DFT results

Within PET-OMAD-S (machine-learned potential), Ge3Si [C2/m] (remark: without LO-TO splitting) is found to have a highest optical phonon frequency at Γ of 446 1/cm.
In [P6_3/mmc] was studied in SCAN (remark: doubtful), where its DOS within ~0.2 eV of E_F equals 0.416 states/eV per atom and its Fermi-surface average of v_F equals 12.99 10⁵ m/s.
Within DFT-PBEsol, Cd4HgSe5 [I-4] is found to have a polycrystalline shear modulus in the Voigt-Reuss-Hill approximation of 15.17 GPa, a polycrystalline Young's modulus (Hill) of 41.47 GPa, a single-crystal elastic constant C11 of 68.24 GPa, a single-crystal elastic constant C12 of 41.27 GPa and a single-crystal elastic constant C13 of 46.14 GPa.
Within DFT-PBE, TiMoN2 [P-3m1] is found to have a mean atomic volume of 10 Å³ per atom.
Sb2ScAlO6 [C2/m] was studied in PW91, where its formation energy from the elements equals -2.1 eV/atom.
Within DFT-r2SCAN, wurtzite InN [P6_3mc] is found to have a mean atomic volume of 16 Å³ per atom. In experiments on InN (P63mc), the volume is 15.39 Å³/atom (diffraction).
Ga6AlP2As5 [R3m] (uniaxial [0001] strain of +2%) was studied in SCAN, where its computed electronic band gap equals 0.9 eV.
Within CHGNet 0.3.0 (machine-learned potential), alpha-NaCoO2 is found to have a mean atomic volume of 10 Å³ per atom.
CuV2S4 [Fd-3m] was studied in DFT-r2SCAN, where its net magnetization equals 0.4 μB per atom.
SrCaHfZrO6 [F-43m] was studied in MACE-MPA-0 (machine-learned potential), where its mean atomic volume equals 14 Å³ per atom.
Within revPBE, HfZr3N4 [P-3m1] (at 8 GPa) is found to have a DOS within ~0.4 eV of E_F of 0.252 states/eV per atom.
WNbSi2 [Immm] was studied in PET-OMat-S (machine-learned potential), where its mean atomic volume equals 15 Å³ per atom.
Within DFT (LDA), YFe2Si2 [I4/mmm] (biaxial ε_∥ = -1%, (001) plane) is found to have a DOS within ~0.2 eV of E_F of 0.967 states/eV per atom.
TaVCSi [R3m] (at 10 GPa) was studied in DFT-PBE, where its unit cell dimension a equals 2.985 Å, its unit-cell edge length c equals 19.23 Å, its D_calc equals 9.132 g cm⁻³, its mean nearest-neighbour (NN) spacing equals 2.194 Å, its shortest Si–neighbor distance in the first coordination shell equals 2.616 Å and its longest Si–neighbour distance in the first coordination sphere equals 2.985 Å.
Ga4PAs2Sb [Cm] was studied in DFT-r2SCAN, where its harmonic average of the effective mass of holes over crystal directions equals 0.116 m_0.
perovskite BaZrS3 (biaxial ε_∥ = +3%, (010) plane) was studied in DFT-PBEsol, where its electron effective mass equals 0.29 m_0.
Within DFT-PBEsol, L12 Ni3Fe (pressure: 2.5 GPa) is found to have a net magnetization of 1.2 μB per atom. Measurements on Ni3Fe (Cu3Au type, Pm-3m) at ambient pressure find a saturation moment per atom of 1.2 μB (ordered, approximate).
GeSi3 [Pmma] was studied in DFT (LDA), where its computed electronic band gap equals 0.4 eV.
A 2D sheet of Ta2GeO2 was studied in DFT-PBEsol, where its computed electronic band gap equals 0.0 eV.
Within DFT-r2SCAN, Hf4Zr2CS5 [Cm] is found to have a DOS within ~0.4 eV of E_F of 0.362 states/eV per atom.
Within DFT-PBEsol, Al3PAs2 [P3m1] is found to have an electron effective mass of 0.32 m_0.
Mo4Cr3N7 [C2/m] was studied in SevenNet-l3i5 (machine-learned potential), where its mean atomic volume equals 10 Å³ per atom.
Within AM05, GeSi2 [Imm2] is found to have a mean atomic volume of 21 Å³ per atom.
TiAu2 [I4/mmm] (biaxial ε_∥ = +0.8%, (001) plane) was studied in MACE-MPA-0 (machine-learned potential), where its mean atomic volume equals 17 Å³ per atom. In the lab, unstrained TiAu2 (I4/mmm) shows a volume of 16.74 Å³/atom (diffraction).